Calculated properties

Os2Ir3 (R-3m) / revTPSS / cell volume per atom 14 Å³/atom
rhombohedral GaBiO3 (#161) / r2SCAN / cell volume per atom 12 Å³/atom
tetragonal Rb3P6N11 (#100) / PBEsol / cell volume per atom 12 Å³/atom
tetragonal PbSrS2 (#123) / r²SCAN+rVV10 / cell volume per atom 27 Å³/atom
orthorhombic MgK2SiO4 (#29) / r²SCAN+rVV10 / cell volume per atom 14 Å³/atom
rhombohedral BiI3 / r²SCAN+D4 / cell volume per atom 44 Å³/atom [measured: volume = 42.23 Å³/atom (diffraction)]
rhombohedral In3SeS3 (#160) / PBEsol / cell volume per atom 23 Å³/atom
orthorhombic NaB12N15 (#38) / r²SCAN+rVV10 / cell volume per atom 10 Å³/atom
trigonal In5Cd3Ac4 (#156) / PBEsol / cell volume per atom 29 Å³/atom
orthorhombic YNdO3 (#62) / r2SCAN / cell volume per atom 15 Å³/atom
InNbO4 (P2/c) / r²SCANh / cell volume per atom 12 Å³/atom [measured: volume = 11.96 Å³/atom (diffraction)]
triclinic BaSb2F12 (#2) / r²SCAN+rVV10 / cell volume per atom 14 Å³/atom
SrCu9Zn4 (I4/mcm) / r2SCAN / cell volume per atom 14 Å³/atom
orthorhombic Ag2SiTe2Se (#36) / HSEsol / cell volume per atom 27 Å³/atom
monoclinic VNbP4 (#8) / r2SCAN / cell volume per atom 15 Å³/atom
monoclinic Ti4BeZn3Cs8O16 (#6) / r2SCAN / cell volume per atom 20 Å³/atom
rhombohedral PdSe5 (#148) / HSE06 / cell volume per atom 35 Å³/atom
double perovskite ScBa2SbO6 / r2SCAN / cell volume per atom 14 Å³/atom
cubic GeWO4 (#198) / r²SCANh / cell volume per atom 16 Å³/atom
monoclinic MoNb3O8 (#8) / r²SCAN+U / cell volume per atom 14 Å³/atom
chalcopyrite CdSiP2 / r2SCAN / cell volume per atom 21 Å³/atom
Zr7N (R-3) / r2SCAN / cell volume per atom 21 Å³/atom
orthorhombic GaSeO4F (#62) / HSE06 / cell volume per atom 13 Å³/atom
monoclinic GaZnAgCs3Sb3 (#11), non-spin-polarized / HSE06+D3 / cell volume per atom 35 Å³/atom
rhombohedral Sc2NaAsS2 (#166) / r²SCAN+rVV10 / cell volume per atom 20 Å³/atom
TiCoPo (F-43m) / r2SCAN / cell volume per atom 19 Å³/atom
InSn3As (P-42m) / r²SCAN+rVV10 / cell volume per atom 32 Å³/atom
rhombohedral Zr2ScN2S2 (#166) / rev-vdW-DF2 / cell volume per atom 16 Å³/atom
rhombohedral NbFeCd2O6 (#146) / r²SCAN+U / cell volume per atom 12 Å³/atom
Ruddlesden–Popper Zr2Ba3O7 / HSE06 / cell volume per atom 16 Å³/atom
Ba4Ca2Sn9O24 (C2/m) / r2SCAN / cell volume per atom 15 Å³/atom
tetragonal NbFeO4 (#113) / r²SCAN+U / cell volume per atom 11 Å³/atom [measured: NbFeO4 (P2/c): volume = 10.82 Å³/atom (diffraction)]